| formula | symmetry | case | measured | theory | result |
|---|---|---|---|---|---|
| CdGaAsS | R3m, No. 160 | - | - | HSE06+D3 | average volume per atom 23.1 Å³ per atom |
| Sn4Se3S | R3m | (11-23) surface | - | r2SCAN | surface energy σ 0.15 J m-2 |
| SrGa2Te4 | I422, No. 97 | - | SrGa2Te4 (I4/mcm): band gap 0.93 eV (powder, 295 K, diffuse reflectance) | HSE06 | theoretical electronic band gap 1.06 eV |
| ZrZn15Sn16Sb16P16 | P1, No. 1 | - | - | r²SCAN+rVV10 | G 31 GPa; Young's modulus E 80 GPa |
| LiSrBi | Pnma, No. 62 | - | - | HSE06 | theoretical Eg^dir 1.08 eV; theoretical electronic band gap Eg with SOC included 0.51 eV |
| B82-Zr2Al | P63/mmc | - | - | r²SCAN+rVV10 | incompressibility 109 GPa |
| C6O3N6 | P21 | (012) surface | - | r²SCAN+rVV10 | surface energy σ 0.15 J m-2 |
| Ti3Se | Cmcm, No. 63 | interstitial nitrogen (N_i) | - | r2SCAN | interstitial nitrogen binding energy 3.75 eV; change in cell volume induced by one extra nitrogen atom 1.5 Å^3; net cell magnetic moment change ΔM for one added N atom 0.00 μB |
| Ta2Re3Mn | P6_3/mmc, No. 194 | - | - | r2SCAN | G 95 GPa; Young's modulus E 255 GPa |
| InGeTe2 | R-3m, No. 166 | - | - | r²SCAN+rVV10 | incompressibility 53 GPa |
| Bi2SeS2 | R-3m, No. 166 | - | - | r²SCAN+rVV10 | G 21 GPa; Young's modulus E 52 GPa |
| Zn2SiSe4 | I-4, No. 82 | - | - | r²SCAN+rVV10 | theoretical electronic band gap 2.29 eV |